DFT results

HSE run on HgZn3S2Se2 (space group Pm), +3% [100] uniaxial strain finished: volume = 23.3 Å³/atom
HISS run on Sn5C3Ge2 (space group I-4m2) finished: volume = 19.9 Å³/atom
rev-vdW-DF2 run on ordered AlP0.2As0.8 (space group I-4m2) finished: volume = 23.0 Å³/atom
LDA run on FeIr2Cd3 (space group P4/mmm) (remark: not the ground state) finished: volume = 15.6 Å³/atom
r2SCAN+rVV10 run on AlB2N3 (space group Cm), +1% isotropic strain within the (001) plane finished: volume = 8.7 Å³/atom
r2SCAN+rVV10+SOC run on MoW3N8 (space group P-6m2) finished: volume = 9.4 Å³/atom
r2SCAN+SOC run on CuAl6 (space group C2/m) finished: volume = 15.2 Å³/atom
LDA run on hexagonal close-packed Ti, -2% [0001] uniaxial strain finished: volume = 16.0 Å³/atom [expt.: unstrained Ti (P63/mmc): volume = 17.66 Å³/atom (diffraction)]
r²SCAN run on Ba3FeBi2O9 (space group P-3m1), at 6 GPa finished: volume = 14.3 Å³/atom
AM05 run on CsAlSi (space group P-6m2) finished: volume = 32.1 Å³/atom
LDA run on ZrPdAg (space group P4/nmm) finished: volume = 17.2 Å³/atom
PET-OMat-S (machine-learned potential) run on In2Ga2N3Sb (space group R3m), under 16 GPa pressure finished: volume = 15.4 Å³/atom